First-principles data

Formula; Symmetry; Theory; Calculated energy band gap [eV]; experiment
orthorhombic Mo₂NiPd₆; Fmmm; DFT-r2SCAN; 0.00; -
monoclinic AgSbOSe; P2₁; DFT-r2SCAN; 1.07; -
cubic Fr₂NaAmI₆; Fm3̄m; DFT-HSE06; 1.70; -
tetragonal Rb₂NaReO₄; I4̄; DFT-HSE06; 2.93; -
KGd(CO3)F2; Fddd; DFT-HSE06; 6.82; -
monoclinic RbLa(CO₃)₂; C2/c; DFT-HSE06; 6.14; -
monoclinic Sr₆Co₂RuO₁₂; C2/m; r2SCAN+U; 0.00; -
orthorhombic MgThSe₃; Cmcm; DFT-r2SCAN; 1.20; -
tetragonal Na₂CaTiO₄; I4̄2m; DFT-HSE06; 5.34; -
orthorhombic MgCu₂Si; Cmcm; DFT-HSE06; 0.00; -
triclinic C₁₃H₉Cl₂N₅OS₂; P1̄; DFT-HSE06; 3.87; -
trigonal CaCo₂ZnGe₂; P3̄m1; DFT-r2SCAN; 0.00; -
orthorhombic K₂InMoF₆; Pmmn; r2SCAN+U; 3.51; -
Rb2CdSnBr6; R-3; DFT-HSE06; 2.28; -
cubic ScCoBi; F4̄3m; DFT-r2SCAN; 0.00; -
monoclinic Ce₄ReBr₅; C2/m; r2SCAN+U; 0.00; -
triclinic C₂H₇ClN₄O₄S; P1̄; DFT-HSE06; 4.47; -
orthorhombic ZrTi₃N₄; Cmmm; DFT-HSE06; 0.00; -
monoclinic CsHfS₃; C2/c; DFT-HSE06; 2.61; -
trigonal Mn₂AsO₆; P321; r2SCAN+U; 0.00; -
orthorhombic YCu₅S₄; Immm; DFT-HSE06; 1.36; -
tetragonal VNi₅Zn₄; P4/mmm; DFT-r2SCAN; 0.00; -
monoclinic BaAgSnTe₃; P2₁/m; r2SCAN+rVV10; 0.00; -
orthorhombic KSn₃As₃; Pnma; DFT-HSE06; 0.87; -
Eu4Mg4Fe3H22; P-43m; DFT-HSE06; 1.88; -
monoclinic diyttrium trichloride (Y₂Cl₃); C2/m; DFT-HSE06; 1.22; optical gap 1.14 eV (at room temperature, from optical reflectance, on a pressed powder)
Y2TiAu3Al4; P-4m2; DFT-r2SCAN; 0.00; -
monoclinic BaZr₂O₅; C2/m; DFT-HSE06; 4.66; -
monoclinic Na₅UO₆; C2/m; DFT-r2SCAN; 0.08; -
Pd3SbP; P21/c; DFT-r2SCAN; 0.00; -
orthorhombic ZnBeSe₂; Pmc2₁; DFT-HSE06; 3.47; -
monoclinic Ca₄Ni₃CoSi₈O₂₄; P2; DFT-HSE06; 4.87; -